DFT results

At the PET-MAD-S 1.6 (machine-learned potential) level, the scandium gallium aluminum nitride ScGaAlN3 in P3m1 (+0.75% biaxial strain in the (0001) plane) shows an average volume per atom of 9.7 A^3/atom. According to SCAN, Li4Mg3ZnAs4 in P-43m has an average volume per atom of 18.8 A^3/atom. At the LDA level, ordered Sn1.5Si1.5Pb in Amm2 shows an average volume per atom of 29.3 A^3/atom. According to PET-OMAD-S (machine-learned potential), In5NP3As in Imm2 has an average volume per atom of 23.6 A^3/atom. At the MS-PBEl level, barium telluride in P63/mmc shows an average volume per atom of 44.6 A^3/atom. In experiments on BaTe (Fm-3m), the volume is 42.62 Å³/atom (diffraction). At the r²SCAN+rVV10 level, titanium nitride bromide in R-3m shows an average volume per atom of 16.1 A^3/atom. Experimentally, TiNBr (Pmmn) has a volume of 18.26 Å³/atom (diffraction). At the LDA level, dititanium nitride in Pmmn shows an average volume per atom of 11.9 A^3/atom. When Ti2N (I41/amd) is measured, the volume is 12.58 Å³/atom (diffraction). At the vdW-DF-C09 level, ScBiSb2Se2Te4 in Pm (+0.5% biaxial strain in the (010) plane) shows an average volume per atom of 30.0 A^3/atom. According to LDA, ordered HgS0.6Te0.4 in I-4m2 has an average volume per atom of 28.2 A^3/atom. According to HSE03, the cobalt nickel arsenide CoNiAs in P4/nmm has an average volume per atom of 12.0 A^3/atom. At the BLYP level, PdIn2 in I4/mcm shows an average volume per atom of 22.9 A^3/atom. At the PBEsol level, AgRbK2OI2 in I4mm shows an average volume per atom of 33.8 A^3/atom. At the r²SCAN+D3(BJ)+SOC level, ordered In0.2Sc0.2Al0.6N in R3m (-2.4% uniaxial strain along [0001]) shows an average volume per atom of 11.9 A^3/atom. At the LDA level, MnCoAl in P4/nmm shows an average volume per atom of 10.9 A^3/atom. At the r²SCAN level, intermetallic Sc3NiGa2Al3 in P-62m shows an average volume per atom of 17.0 A^3/atom. At the SOGGA level, intermetallic Ag2AuSn2 in P3m1 shows an average volume per atom of 21.0 A^3/atom.